{"compound": "filled skutterudite LaRu4P12", "system": "ε_[001] = -0.5%, uniaxial", "method": "PBEsol", "V/N [Å3/atom]": 15.2}
{"compound": "Cd4S3Se", "space_group": "P3m1, #156", "method": "PBEsol", "V/N [Å3/atom]": 25.6}
{"compound": "LuGaO3 (lutetium gallium oxide)", "space_group": "P3m1, #156", "method": "PBEsol", "remark": "doubtful", "V/N [Å3/atom]": 11.9}
{"compound": "Y3InP4 (yttrium indium phosphide)", "space_group": "Pm-3m, #221", "method": "PET-MAD-S 1.6 (machine-learned potential)", "V/N [Å3/atom]": 22.7}
{"compound": "ScIn2GaN4 (scandium indium gallium nitride)", "space_group": "P3m1, #156", "system": "(0001)-plane biaxial strain: -2.4%", "method": "CHGNet 0.3.0 (machine-learned potential)", "V/N [Å3/atom]": 14.3}
{"compound": "wurtzite aluminum nitride", "system": "(0001)-plane biaxial strain: +2.4%", "method": "PET-MAD-S 1.6 (machine-learned potential)", "V/N [Å3/atom]": 10.8, "experiment": "unstrained AlN (P63mc): volume = 10.43 Å³/atom (diffraction)"}
{"compound": "YFeNi4Se8", "space_group": "F-43m", "system": "at 1.5 GPa", "method": "MACE-MPA-0 (machine-learned potential)", "V/N [Å3/atom]": 20.3}
{"compound": "NaPbI3 (sodium lead iodide)", "space_group": "Pm-3m, #221", "method": "PBE", "V/N [Å3/atom]": 51.4}
{"compound": "TaWMoP3", "space_group": "P-6m2", "method": "PET-OMAD-S (machine-learned potential)", "V/N [Å3/atom]": 14.6}
{"compound": "SrAl2B2O7", "space_group": "R32, #155", "method": "PBEsol", "V/N [Å3/atom]": 14.0, "experiment": "volume = 13.84 Å³/atom (diffraction)"}
{"compound": "MgZn2Te3 (magnesium zinc telluride)", "space_group": "P-4m2, #115", "method": "PET-MAD-S 1.6 (machine-learned potential)", "V/N [Å3/atom]": 30.1}
{"compound": "AgP2NbSe6", "space_group": "C2, #5", "method": "PBE+D3(BJ)", "V/N [Å3/atom]": 23.1}
{"compound": "SnMoS4 (tin molybdenum sulfide)", "space_group": "P3m1, #156", "system": "pressurized to 8 GPa", "method": "rev-vdW-DF2", "V/N [Å3/atom]": 17.9}
{"compound": "hcp zinc", "system": "ε_[0001] = -2%, uniaxial", "method": "PET-OMat-S (machine-learned potential)", "V/N [Å3/atom]": 15.0, "experiment": "unstrained Zn (P63/mmc): volume = 15.21 Å³/atom (diffraction)"}
{"compound": "TiScO3", "space_group": "R3c", "method": "PBEsol", "V/N [Å3/atom]": 10.8}
{"compound": "LiVAsO5", "space_group": "Pnma", "method": "PBE", "V/N [Å3/atom]": 11.9, "experiment": "volume = 11.39 Å³/atom (diffraction)"}
{"compound": "Pd8Ge3Si", "space_group": "Pmm2, #25", "system": "pressurized to 4 GPa", "method": "MACE-MPA-0 (machine-learned potential)", "V/N [Å3/atom]": 14.8}
{"compound": "V3WC4 (vanadium tungsten carbide)", "space_group": "Pm-3m, #221", "method": "GFN1-xTB (tight binding)", "V/N [Å3/atom]": 8.9}
{"compound": "MnFeSeTe", "space_group": "Pmm2, #25", "method": "rev-vdW-DF2", "V/N [Å3/atom]": 19.8}
{"compound": "SnMoSe4 (tin molybdenum selenide)", "space_group": "P-6m2, #187", "method": "PBE+D3(BJ)", "V/N [Å3/atom]": 22.2}
{"compound": "V8Co2O15F5", "space_group": "Amm2", "method": "PBE+U", "V/N [Å3/atom]": 10.9}
{"compound": "KInH2S2", "space_group": "Pm, #6", "method": "PBEsol", "V/N [Å3/atom]": 20.1}
{"compound": "BaSrTiZrO6", "space_group": "F-43m", "system": "-0.8% biaxial strain in the (001) plane", "method": "rigid-ion Morse (force field)", "V/N [Å3/atom]": 13.3}
{"compound": "Sc2InN3", "space_group": "Immm", "system": "-2.4% biaxial strain in the (001) plane", "method": "RPBE", "V/N [Å3/atom]": 11.9}